DFT-r2SCAN gives La1 Ni6 Pt4 Y1 [Immm, No. 71] a volume of 15.8 Å³/atom. DFT-PBEsol predicts that a neutral Fe-on-Ge antisite in B1 Fe6 Ge2 [P-62m, No. 189] (27-atom cell) has a density of states within about 0.4 eV of the Fermi level of 0.773 states/eV per atom, a spin polarisation near the Fermi level of -28.12 %, a net spin moment of the cell of 39.08 μB and a largest spin moment on one atom of 2.358 μB. DFT-HSE06 gives a H-for-O substitution (site 3 of 3) in Fe1 Na1 O8 Se2 [C2/m, No. 12] (1 in 24) a calculated widest gap near the Fermi level of 1.917 eV, a calculated gap between filled and empty levels of 0.360 eV, a net spin moment of the cell of 14 μB and a largest spin moment on one atom of 4.185 μB. DFT-r2SCAN gives WNi6Cu5 [Cmmm] (remark: doubtful: the average over energy may be far from the value at the Fermi level itself, and can even change the other way) a density of states within about 0.4 eV of the Fermi level of 0.606 states/eV per atom. DFT-r2SCAN gives the (110) facet of Au1 Cu2 Zn1 [Pmmm, No. 47] (13.1 Å film) a work function of 4.89 eV. PET-OMat-S (machine-learned potential) gives In1 Na2 Rh1 Se4 [P2/m, No. 10] a volume of 23.0 Å³/atom. DFT (LDA) gives a neutral Sn vacancy (site 2 of 2) in ZrTiSn2Se8 [P3m1] (48-atom cell, from the pure elements) (remark: doubtful: it includes the strain energy of another functional's geometry) a formation energy of 4.54 eV. BEEF-vdW predicts that a Re-for-Mn substitution (site 1 of 2) in Mn2 Ti3 [P4/mmm, No. 123] (1 in 16) (remark: doubtful: it includes the strain energy of another functional's geometry) has a substitution energy of 0.00 eV. DFT-HSE06 predicts that the (010) facet of Ca6 F1 O5 [C2/m, No. 12] (5.1 Å film) (remark: doubtful: it includes the strain energy of another functional's geometry) has a surface energy of 1.52 J/m2. revPBE0 predicts that Ga6AlP7 [R3m] has a calculated widest gap near the Fermi level of 3.014 eV and a calculated gap between filled and empty levels of 3.014 eV. DFT-PBEsol predicts that a (110) film of Pt3Ag7 (about 9 Å thick ({111} on the underlying cubic axes), with Hg for the outermost Ag) has a work function of 4.72 eV. rVV10 gives a neutral In-on-As antisite (site 2 of 4) in As4 Ga4 In1 Sb1 [Cm, No. 8] (30-atom cell, from the pure elements) (remark: doubtful: it includes the strain energy of another functional's geometry) a formation energy of 2.19 eV. DFT-HSE06 gives Cd2Zn3SSe4 [C2] a formation energy of -0.83 eV/atom. Measurements on B1 Ni2 (I4/mcm) find a volume of 8.82 Å³/atom (diffraction). r²SCAN+rVV10 gives B1 Ni2 [Pnma, No. 62] a volume of 8.6 Å³/atom. DFT-r2SCAN predicts that the (101) surface of IrAuSn4 [P4/mmm] (3.8 Å film) has a mean distance to the nearest neighbour of 2.706 Å, a distance between the film's outermost nuclei of 2.055 Å and a shortest distance between two atoms of 2.636 Å. BEEF-vdW gives an As-for-Ge substitution (site 1 of 2) in C1 Ge3 Si4 [P-4m2, No. 115] (1 in 12) a density of states within about 0.4 eV of the Fermi level of 0.143 states/eV per atom.